Calculated properties

## FeSi-type RuSi (space group P2$_1$3, #198)
DFT (PBEsol) results
computed direct band gap: 0.322 eV
observed: band gap = 0.31 eV (activated resistivity)

## K2PtCl6-type Rb$_2$PbCl$_6$, at the lattice parameters of Rb$_2$PoCl$_6$
hybrid DFT (HSE06) results
computed direct band gap: 2.464 eV

## BaY2O4 (space group Cmcm), on the lattice of BaLa2O4
hybrid DFT (HSE06) results
computed direct band gap: 4.553 eV

## TiPdGe (space group F-43m)
PBE0 results
computed direct band gap: 2.706 eV

## RbLiZrF6 (space group P312)
evGW@r²SCAN results
computed direct band gap: 12.55 eV

## CsNaCaH$_4$ (space group I4mm, #107)
hybrid DFT (HSE06) results
computed direct band gap: 3.914 eV

## 2H-SiC (space group P63mc)
DD-RSH-CAM results
computed direct band gap: 5.299 eV
observed: SiC (3C, F-43m): smallest direct gap = 6.0 eV (298 K)

## ordered SrSe$_{0.25}$Te$_{0.75}$ (space group Cmmm, #65), at the lattice parameters of Ba$_4$SeTe$_3$
DFT (r2SCAN) results
computed direct band gap: 2.485 eV

## MgY2O4 (space group Cmce)
DFT (PBEsol) results
computed direct band gap: 4.039 eV

## Li$_2$MgZnH$_6$ (space group R3, #146), pressurized to 6 GPa
GW (G0W0 from PBE) results
computed direct band gap: 4.734 eV

## InAl$_5$P$_6$ (space group R3, #146)
WC results
computed direct band gap: 2.038 eV

## Na$_2$TeBr$_6$ (space group Fm$\bar{3}$m, #225)
HSE06@PBE results
computed direct band gap: 2.799 eV

## CsCl2 (space group I4/mmm)
RS-DDH+SOC results
computed direct band gap: 4.610 eV

## K$_2$NaIrF$_6$ (space group Fm$\bar{3}$m, #225)
WC results
computed direct band gap: 2.239 eV

## Mg5STe4 (space group Imm2)
hybrid DFT (HSE06) results
computed direct band gap: 2.882 eV

## Mg$_2$GeSiN$_4$ (space group I$\bar{4}$, #82)
hybrid DFT (HSE06) results
computed direct band gap: 4.894 eV